AlGa2P2As (space group Pmm2, No. 25)
functional: PET-MAD-S 1.6 (machine-learned potential)
remark: without LO-TO splitting
highest Γ-point phonon frequency: 454 1/cm

Li2CN2 (space group I4/mmm, No. 139), ε_biax = -0.5% in the (001) plane
functional: DFT-PBEsol
remark: without LO-TO splitting
highest Γ-point phonon frequency: 2076 1/cm
expt.: unstrained Li2CN2 (I4/mmm): highest zone-centre phonon = 2035 cm⁻¹ (powder, diffuse-reflectance FTIR)